First-principles data

Compound  Symmetry  Case  Theory  Result  measured
Ag1 O6 Ta1 W1  R3  -  r²SCAN+rVV10  theoretical density 8.24 g/cm^3; signed distance to the hull of all other phases (positive above) 28 meV/atom; atomisation energy per atom 6.36 eV per atom  -
(010) Ba7 Ni1 O16 Sr8 surface  C2/m  -  r2SCAN  specific surface energy 0.87 J/m2  -
Mn2RhTi2S8  C2/m  -  r2SCAN  maximum atomic magnetic moment μ_max 3.74 μ_B; μ_0M_s 0.00 T; energy change from FM to the most stable non-FM ordering -86.2 meV per magnetic atom  -
Ag1 Cs1 Hf1 Se3  P2_1/m  -  an optimally tuned hybrid (PBE-based)  tuned fraction of short-range exact exchange 28.3 %; Wannier spread Ω of the orbital used for tuning 2.82 Å²  -
Al1 As1 Cd1 Se1  Pca2_1  -  r2SCAN  compression modulus 61 GPa  -
tellurobismuthite (bismuth(III) telluride)  -  -  r²SCAN+D4  theoretical density 7.51 g/cm^3; signed distance to the hull of all other phases (positive above) -64 meV/atom  density 7.7 g/cm³ (300 K)
B1 Mg2 Pt6  P4/mmm  -  r2SCAN  compression modulus 197 GPa  -
Ag16 Ga15 S24 Sb1 Te8  P1  -  r²SCANh  ΔH_f -0.54 eV per atom  -
alpha-thallium metal  -  spin-restricted  r²SCAN+rVV10  atomic volume 29.0 Å³/atom  Tl (P63/mmc): volume 28.57 Å³/atom (297 K, diffraction)
(210) As1 Ba1 K1 O4 surface  Pnma  -  r²SCAN+rVV10  ionisation energy 6.18 eV  -
(100) Cu1 Li1 surface  Fd-3m  -  r2SCAN  specific surface energy 0.90 J/m2  -
strontium thiogallate  Cccm  -  HSE06  calculated direct band gap 3.94 eV; calculated band gap in the presence of spin-orbit coupling 3.86 eV  SrGa2S4 (orthorhombic, Fddd): band gap 4.4 eV